Computed values

[LDA] GeSb₂Se₄ [I4̄m2]: volume = 25.0 Å³/atom
[r2SCAN+rVV10] Eu₃SrO₄ [Pm3̄m]: volume = 16.1 Å³/atom
[PBEsol] Li₂AgSb [Fm3̄m]: volume = 16.9 Å³/atom; vs experimental value: Li2AgSb (F-43m): volume 17.83 Å³/atom (diffraction)
[PBE] GaAl2AsSb2 [Pm]: volume = 27.9 Å³/atom